Computed values

r2SCAN+D3(BJ) run on CH7N7O4 (No. 7), under an applied pressure of 1 GPa finished: a-axis lattice constant = 3.308 Å, lattice parameter b = 7.199 Å, cell parameter along the c axis = 13.66 Å, density = 1.859 g/cm^3, average nearest-neighbor distance ⟨dNN⟩ = 1.115 Å, minimum distance from H to its nearest neighbors = 1.008 Å; vs experiment: CH7N7O4 (Pc): a = 3.599 Å (single crystal, 293 K, single-crystal X-ray diffraction, on the paper's own axes)
r2SCAN meta-GGA run on Zr2NiS4 (No. 8), -4.5% uniaxial strain parallel to [010] finished: a-axis lattice constant = 13.49 Å, lattice parameter b = 3.521 Å, cell parameter along the c axis = 6.384 Å, density = 4.643 g/cm^3, average nearest-neighbor distance ⟨dNN⟩ = 2.351 Å, minimum distance from Zr to its nearest neighbors = 2.541 Å
r2SCAN meta-GGA run on CaFe2C2 (No. 139), under an applied pressure of 2 GPa finished: a-axis lattice constant = 3.452 Å, cell parameter along the c axis = 9.721 Å, density = 5.038 g/cm^3, average nearest-neighbor distance ⟨dNN⟩ = 2.105 Å
r2SCAN meta-GGA run on PdAu2InBi (No. 156) finished: a-axis lattice constant = 4.568 Å, cell parameter along the c axis = 13.52 Å, density = 11.21 g/cm^3, average nearest-neighbor distance ⟨dNN⟩ = 2.718 Å
r2SCAN+D3(BJ) run on HfTiPtS6 (No. 156) finished: a-axis lattice constant = 3.528 Å, cell parameter along the c axis = 16.77 Å, density = 5.639 g/cm^3, average nearest-neighbor distance ⟨dNN⟩ = 2.448 Å
r2SCAN meta-GGA run on MnCr3Pt12 (No. 229) finished: a-axis lattice constant = 7.797 Å, density = 17.88 g/cm^3, average nearest-neighbor distance ⟨dNN⟩ = 2.749 Å
DFT (PBEsol) run on CoCr2Se4 (No. 12), (001)-plane biaxial strain: -1.5% finished: a-axis lattice constant = 12.15 Å, lattice parameter b = 3.543 Å, cell parameter along the c axis = 6.150 Å, density = 6.795 g/cm^3, average nearest-neighbor distance ⟨dNN⟩ = 2.418 Å, minimum distance from Se to its nearest neighbors = 2.403 Å
r2SCAN+rVV10 run on CrP2Se6 (R3) finished: a-axis lattice constant = 6.157 Å, cell parameter along the c axis = 19.95 Å, density = 4.470 g/cm^3, average nearest-neighbor distance ⟨dNN⟩ = 2.233 Å, minimum distance from P to its nearest neighbors = 2.185 Å, longest P–neighbour distance in the first coordination sphere = 2.201 Å
DFT (PBEsol) run on BaVS3 (No. 221), under an applied pressure of 6 GPa finished: a-axis lattice constant = 4.579 Å, density = 4.921 g/cm^3, average nearest-neighbor distance ⟨dNN⟩ = 2.479 Å, minimum distance from V to its nearest neighbors = 2.289 Å, longest V–neighbour distance in the first coordination sphere = 2.289 Å, volume change = -5.834 %; vs experiment: BaVS3 (hexagonal, P63/mmc) at ambient pressure: density 4.28 g/cm³ (X-ray diffraction)
r2SCAN+rVV10 run on Pb5GeO8 (No. 2), (001)-plane biaxial strain: +1% finished: a-axis lattice constant = 5.281 Å, lattice parameter b = 5.512 Å, cell parameter along the c axis = 7.938 Å, density = 9.130 g/cm^3, average nearest-neighbor distance ⟨dNN⟩ = 2.046 Å, minimum distance from Pb to its nearest neighbors = 2.116 Å
r2SCAN meta-GGA run on Na2NiPbO4 (No. 10) finished: a-axis lattice constant = 5.441 Å, lattice parameter b = 3.235 Å, cell parameter along the c axis = 5.671 Å, density = 6.580 g/cm^3, average nearest-neighbor distance ⟨dNN⟩ = 2.187 Å, conventional unit cell angle β = 108.1 deg
DFT (PBEsol) run on LaCoSb2 (P4/nmm) finished: a-axis lattice constant = 4.346 Å, cell parameter along the c axis = 9.929 Å, density = 7.815 g/cm^3, average nearest-neighbor distance ⟨dNN⟩ = 2.836 Å